First-principles data

Li4Ba2SrCaBi4 (space group C2/m)
functional: PET-OMat-S (machine-learned potential)
volume per atom: 30.8 A^3/atom

ZrCu2Ga (space group No. 194)
functional: r2SCAN
volume per atom: 15.1 A^3/atom

GaTaO4 (space group No. 60)
functional: r2SCAN
volume per atom: 10.5 A^3/atom

HgS (space group No. 59)
functional: Stillinger-Weber (force field)
volume per atom: 28.9 A^3/atom
experiment: HgS (F-43m): volume 25.05 Å³/atom (diffraction)

cubic CaGeO3 perovskite (space group Pm-3m)
functional: r2SCAN
volume per atom: 10.4 A^3/atom
experiment: CaGeO3 (Pnma): volume 10.32 Å³/atom (diffraction)

Sb4Te4Se3S (space group No. 1)
functional: PBEsol
volume per atom: 28.9 A^3/atom

IrCo2 (space group No. 12)
functional: PET-OMat-S (machine-learned potential)
volume per atom: 12.2 A^3/atom

HfNbSe2Te2 (space group Cm)
functional: r²SCAN+D3(BJ)
volume per atom: 26.1 A^3/atom

Ba2Ga2SnGeSb6 (space group No. 6)
functional: PBEsol
volume per atom: 30.6 A^3/atom

InGa2AlAs4 (space group No. 5)
functional: PBEsol
volume per atom: 24.0 A^3/atom

Y3PdAl5 (space group No. 189)
functional: PBEsol
volume per atom: 20.2 A^3/atom

ZrTa2N (space group No. 129)
functional: r²SCAN+D3(BJ)-ATM
volume per atom: 15.3 A^3/atom

Cu4Pd2Co8NiPt (space group No. 139)
functional: PBEsol
volume per atom: 11.6 A^3/atom

V6Cr3MoAl2 (space group No. 107)
functional: PBEsol
volume per atom: 13.0 A^3/atom

RhAu8 (space group No. 139)
functional: PBEsol
volume per atom: 16.6 A^3/atom

HgAl2Te2Se2 (space group No. 1)
functional: LDA
volume per atom: 28.0 A^3/atom

Zn4Te3Se (space group No. 166)
functional: HSE06+D3
volume per atom: 27.1 A^3/atom

Pd2CuAl (space group No. 139)
functional: PET-MAD-S 1.6 (machine-learned potential)
volume per atom: 13.6 A^3/atom

Zr6CN2 (space group No. 162)
functional: r2SCAN
volume per atom: 16.7 A^3/atom

Ca3Cu6As3SbP2 (space group No. 157)
functional: r2SCAN
volume per atom: 19.2 A^3/atom

double perovskite In2MnNiO6
functional: r2SCAN
volume per atom: 10.3 A^3/atom

Pt5NiGeSi2 (space group No. 119)
functional: PET-OMat-S (machine-learned potential)
volume per atom: 15.7 A^3/atom

Sr3TaNbO8 (space group No. 160)
functional: LDA
volume per atom: 14.8 A^3/atom

Y4SbP2Bi (space group No. 123)
functional: PET-OMat-S (machine-learned potential)
volume per atom: 26.9 A^3/atom

CsRb3TeSSe4 (space group Cm)
functional: PBEsol
volume per atom: 33.9 A^3/atom

BaLa2Se3 (space group No. 164)
functional: r²SCAN+rVV10
volume per atom: 30.3 A^3/atom

AgSnCl3 (space group No. 148)
functional: PET-MAD-S 1.6 (machine-learned potential)
volume per atom: 27.4 A^3/atom

Hg2Zn3Se3STe (space group No. 6)
functional: Stillinger-Weber (force field)
volume per atom: 25.4 A^3/atom

Sc2Sn (space group P4/nmm)
functional: r2SCAN
volume per atom: 23.9 A^3/atom

SrRhBi (space group P21/m)
functional: r²SCAN+SOC
volume per atom: 30.0 A^3/atom

CaAu2GeS2Se2 (space group No. 5)
functional: PBEsol
volume per atom: 24.1 A^3/atom

Zn2SnS4 (space group No. 111)
functional: r2SCAN
volume per atom: 22.2 A^3/atom